Formula  Symmetry  System  Method  Remark  Result  expt.
SrZn₂Cl₄F₂  C2/m  -  DFT-r2SCAN  -  average ε∞ 2.822; orientationally averaged refractive index in the long-wavelength limit 1.680  -
YSc₃InN₅  Imm2  -  DFT-PBEsol  doubtful  average ε∞ 10.46; isotropic average of the lattice thermal conductivity tensor at 300 K 8.863 W/(m K); κl,avg (300 K, no isotope scattering) 8.867 W/(m K); orientationally averaged refractive index in the long-wavelength limit 3.233  -
CsInW₂O₈  P3̄m1  -  GAM  -  average ε∞ 2.748; orientationally averaged refractive index in the long-wavelength limit 1.658; ne − no -0.034  -
NaCaP  F4̄3m  -  DFT-PBEsol  -  average ε∞ 6.075; orientationally averaged refractive index in the long-wavelength limit 2.465; ne − no 0.000  -
MgY₂O₄  Cmcm  -  r²SCAN+D3(BJ)  -  average ε∞ 3.849; orientationally averaged refractive index in the long-wavelength limit 1.962  -
SbAs₃N₄O₄  P1  -  DFT-r2SCAN  -  average ε∞ 3.798; orientationally averaged refractive index in the long-wavelength limit 1.949  -
In2S3  C2/m  +3% biaxial strain in the (001) plane, other dimensions held  DFT-PBEsol  doubtful  average ε∞ 8.289; orientationally averaged refractive index in the long-wavelength limit 2.879  In2S3 (γ, P-3m1): refractive index = 3.06 (300 K, As-doped); unstrained In2S3 (I41/amd): electronic permittivity = 6.5
Al₄HfTiO₁₀  Amm2  -  r²SCAN+D3(BJ)  -  average ε∞ 3.585; orientationally averaged refractive index in the long-wavelength limit 1.893  -
BeZnTeSe  Cc  -  DFT-PBEsol  -  average ε∞ 7.625; orientationally averaged refractive index in the long-wavelength limit 2.761  -
Rb₂LiTlI₄  P2/m  -  DFT-PBEsol  -  average ε∞ 3.807; orientationally averaged refractive index in the long-wavelength limit 1.951  -
CsHg₂GaSe₄  I222  -  r²SCAN+D4  -  average ε∞ 5.230; orientationally averaged refractive index in the long-wavelength limit 2.287  -
Sr2PbGeO4  Pmm2  -  DFT-PBEsol  doubtful  average ε∞ 4.712; orientationally averaged refractive index in the long-wavelength limit 2.171  -
CdZnGeSe4  I-4  +2.4% uniaxial strain along [100], other dimensions held  DFT-PBEsol  doubtful  average ε∞ 8.591; orientationally averaged refractive index in the long-wavelength limit 2.931  -
Sr2HfS4  Pbam  -0.5% uniaxial strain along [010]  DFT-PBEsol  doubtful  average ε∞ 6.284; orientationally averaged refractive index in the long-wavelength limit 2.507  -
Sc₂InGaN₄  Amm2  -  r²SCAN+D3(BJ)  -  average ε∞ 6.207; orientationally averaged refractive index in the long-wavelength limit 2.491  -
ordered In₀.₂Ga₀.₈P  R3m  -  DFT-PBEsol  doubtful  average ε∞ 10.88; orientationally averaged refractive index in the long-wavelength limit 3.299  -
Ga₄Se₂TeS₃  P1  -  DFT-PBEsol  doubtful  average ε∞ 7.976; orientationally averaged refractive index in the long-wavelength limit 2.824  -
CdAlNO  Pmc21  on the lattice of ZnAlNO  AM05  -  average ε∞ 4.841; orientationally averaged refractive index in the long-wavelength limit 2.200  -
HgBe₃S₃Se  R3m  -  DFT-PBEsol  doubtful  average ε∞ 6.608; orientationally averaged refractive index in the long-wavelength limit 2.571  -
Tl₂ZrCl₄Br₂  C2/m  -  DFT-r2SCAN  -  average ε∞ 3.798; orientationally averaged refractive index in the long-wavelength limit 1.949  -
ordered Cd₀.₅Zn₀.₅S  R3m  -  DFT-PBEsol  doubtful  average ε∞ 6.310; orientationally averaged refractive index in the long-wavelength limit 2.512  -
Sr₂SiGeO₆  P2₁  -  HLE16  -  average ε∞ 2.591; orientationally averaged refractive index in the long-wavelength limit 1.609  -
RbKAu₂S₂  Amm2  -  DFT-PBEsol  -  average ε∞ 4.710; orientationally averaged refractive index in the long-wavelength limit 2.170  -
Mg₄SiGeO₈  I4̄  -  DFT-PBEsol  -  average ε∞ 2.962; orientationally averaged refractive index in the long-wavelength limit 1.721; ne − no -0.013  -
NaBrCl2  P63/mmc  -  DFT-r2SCAN  -  average ε∞ 3.074; orientationally averaged refractive index in the long-wavelength limit 1.753; ne − no 0.738  -
Ga₂AlAsSe₂S  Cm  -  DFT-PBEsol  doubtful  average ε∞ 7.998; orientationally averaged refractive index in the long-wavelength limit 2.828  -
InAl3Ga2N6  Cm  -  DFT-r2SCAN  -  average ε∞ 5.015; orientationally averaged refractive index in the long-wavelength limit 2.239  -
BaO₂  Cmcm  -  DFT (LDA)  -  average ε∞ 3.194; orientationally averaged refractive index in the long-wavelength limit 1.787  BaO2 (I4/mmm): refractive index = 1.85 (at 589 nm, greatest principal value)
CsLaTe₂  R3m  -  DFT-PBEsol  -  average ε∞ 6.290; orientationally averaged refractive index in the long-wavelength limit 2.508; ne − no -0.291  -
Cs₃NaMoWO₈  P3m1  biaxially strained by +1% in the (0001) plane, cell otherwise fixed  r²SCAN+D3(BJ)-ATM  -  average ε∞ 2.688; orientationally averaged refractive index in the long-wavelength limit 1.639; ne − no 0.033  -
KNaNb2O6  Pm  -2.25% biaxial strain in the (001) plane  DFT (LDA)  -  average ε∞ 5.285; orientationally averaged refractive index in the long-wavelength limit 2.299  Na0.5K0.5NbO3 (alloy, Amm2): refractive index = 2.23 (film, at 670 nm, along c, 298 K, approximate value, waveguide refractometry); unstrained KNaNb2O6 (alloy, Amm2): electronic permittivity = 4.8 (99% dense, 295 K, oscillator fit to infrared reflectivity and THz spectra)
Ba₂Sn₃PbO₆  P1  -  DFT-PBEsol  -  average ε∞ 6.064; orientationally averaged refractive index in the long-wavelength limit 2.462  -